Computed values

compound & symmetry & system & functional & remark & result & experimental value \\
\hline
In4Rh2IrBa & R-3m & +3% biaxial strain parallel to (11-20) & r2SCAN & - & c-axis length 31.77 angstrom; density 8.758 g/cm³; average nearest-neighbor distance 2.846 angstrom; minimum first-shell distance around Ir 2.775 angstrom; longest Ir–X distance (X = first-shell neighbor) 2.854 angstrom; lattice strain perpendicular to the (11-20) planes -1.813 % & - \\
InBi & P4/nmm & -1.2% biaxial strain in the (100) plane & r2SCAN & - & c-axis length 5.247 angstrom; density 8.628 g/cm³; average nearest-neighbor distance 3.077 angstrom; minimum first-shell distance around Bi 3.077 angstrom; longest Bi–X distance (X = first-shell neighbor) 3.093 angstrom; lattice strain perpendicular to the (100) planes 1.248 % & unstrained InBi (anti-PbO type, P4/nmm): a = 5.005, c = 4.771 Å \\
rhombohedral perovskite lanthanum aluminium oxide & - & +1% biaxial strain parallel to (10-10) & HSE06 & - & c-axis length 13.19 angstrom; density 6.488 g/cm³; average nearest-neighbor distance 2.020 angstrom; minimum first-shell distance around O 1.900 angstrom; longest O–X distance (X = first-shell neighbor) 1.915 angstrom; lattice strain perpendicular to the (10-10) planes -0.867 % & unstrained LaAlO3 (perovskite, R-3c): density = 6.532 g/cm³ (from unit-cell volume); unstrained LaAlO3 (trigonal perovskite, R-3c): a = 5.365, c = 13.112 Å (single crystal) \\
C4H6N4O4 & R-3 & - & r2SCAN+D3(BJ) & doubtful: two programs disagree under rVV10 & c-axis length 6.316 angstrom & a = 23.093, c = 6.603 Å (293 K, diffraction) \\
Pt2W3Ta & Cmmm & - & r2SCAN & doubtful: two programs disagree under PBEsol & c-axis length 12.91 angstrom & - \\
NiLi4N2 & Immm & - & r2SCAN & not the ground state; doubtful: two programs disagree under PBEsol & c-axis length 9.698 angstrom; average Ni-site bond length (2 nearest neighbors) 1.739 angstrom & - \\
Ag3Na3As2 & R-3m & +1.2% [1-100] uniaxial strain & HSE06 & - & c-axis length 20.40 angstrom; density 4.710 g/cm³; average nearest-neighbor distance 2.776 angstrom; minimum first-shell distance around Na 2.930 angstrom; longest Na–X distance (X = first-shell neighbor) 3.822 angstrom; mean transverse strain ε_trans -0.403 % & - \\
AgRu4MoNb2 & P4/mmm & - & r2SCAN & doubtful & c-axis length 6.417 angstrom & - \\
AlB2-type niobium diboride & P6/mmm & +1.2% biaxial strain parallel to (10-10) & r2SCAN & - & c-axis length 3.359 angstrom; density 6.749 g/cm³; average nearest-neighbor distance 2.003 angstrom; minimum first-shell distance around B 1.781 angstrom; longest B–X distance (X = first-shell neighbor) 1.805 angstrom; lattice strain perpendicular to the (10-10) planes -0.583 % & unstrained NbB2 (C32, P6/mmm): a = 3.107, c = 3.282 Å; unstrained NbB2 (hexagonal, P6/mmm): density = 6.97 g/cm³ \\
Al5NiCo2 & I4mm & -1.2% [100] uniaxial strain & r2SCAN & - & c-axis length 12.61 angstrom; density 5.239 g/cm³; average nearest-neighbor distance 2.476 angstrom; minimum first-shell distance around Co 2.434 angstrom; longest Co–X distance (X = first-shell neighbor) 3.203 angstrom; mean transverse strain ε_trans 0.613 % & - \\
Ni6VSi & P4/mmm & +0.8% [100] uniaxial strain & r2SCAN & - & c-axis length 6.935 angstrom; density 8.380 g/cm³; average nearest-neighbor distance 2.457 angstrom; minimum first-shell distance around Si 2.453 angstrom; longest Si–X distance (X = first-shell neighbor) 2.482 angstrom; mean transverse strain ε_trans -0.278 % & - \\
Y4Ba3O9 & R3 & -1% biaxial strain parallel to (10-10) & PBEsol & - & c-axis length 25.03 angstrom; density 5.743 g/cm³; average nearest-neighbor distance 2.282 angstrom; minimum first-shell distance around O 2.182 angstrom; longest O–X distance (X = first-shell neighbor) 2.416 angstrom; lattice strain perpendicular to the (10-10) planes 0.806 % & unstrained Y4Ba3O9 (R3): a = 6.11, c = 25.187 Å (293 K, X-ray and neutron powder diffraction) \\